[r²SCAN] Cd3S2Se (C2/c): volume = 21.2 Å3/atom
[r²SCAN] Ir2Pt (Immm): volume = 14.5 Å3/atom
[MS-B86bl] niobia (C2/m, monoclinic), +1% uniaxial deformation along [001] (remark: doubtful: it relaxed to a cell whose proportions differ from the given one's by over 8%): volume = 18.4 Å3/atom [measured: unstrained Nb2O5 (C2/m): volume 14.64 Å³/atom (diffraction)]
[r²SCAN] Nb₆IrAl (Pm3̄, cubic): volume = 17.2 Å3/atom
[r²SCAN] In₄SbAs₅ (Imm2, orthorhombic): volume = 29.8 Å3/atom
[vdW-DF3-opt1] Nb (R-3m): volume = 17.6 Å3/atom [measured: Nb (Im-3m): volume 17.98 Å³/atom (diffraction)]
[rev-vdW-DF2] HfTi₃Mo₂Pt₂ (I4mm, tetragonal): volume = 16.1 Å3/atom
[PET-OMat-S (machine-learned potential)] gallium(III) arsenide, +3% uniaxial deformation along [001]: volume = 24.1 Å3/atom [measured: unstrained GaAs (F-43m): volume 22.59 Å³/atom (diffraction)]
[HISS] Ir₅Al₄Ge (P4/mmm, tetragonal), -2% uniaxial deformation along [110]: volume = 13.3 Å3/atom
[HSE06] Ti₆MoWCo₄ (I4/mmm, tetragonal): volume = 13.8 Å3/atom
[HSE06+D3(BJ)] germanium(IV) sulfide (P4₂/nmc, tetragonal): volume = 21.4 Å3/atom [measured: GeS2 (I-42d): volume 22.88 Å³/atom (diffraction)]
[vdW-DF2] Sc₃GaInN₅ (Imm2, orthorhombic): volume = 12.2 Å3/atom
[optB88-vdW] NaCaP (P6̄2m, hexagonal): volume = 22.7 Å3/atom
[r²SCAN] CsCl-type potassium hydride (Pm3̄m, cubic), (001) biaxial strain, ε = -2.4%: volume = 18.1 Å3/atom [measured: unstrained KH (Fm-3m): volume 23.15 Å³/atom (diffraction)]
[LDA] Ge2N2O (Imm2), +0.8% biaxial strain in the (001) plane: volume = 13.8 Å3/atom [measured: unstrained Ge2N2O (Cmc21): volume 13.68 Å³/atom (diffraction)]
[r²SCAN+rVV10] B2 VRu (Pm3̄m, cubic): volume = 13.3 Å3/atom [measured: volume 13.50 Å³/atom (diffraction)]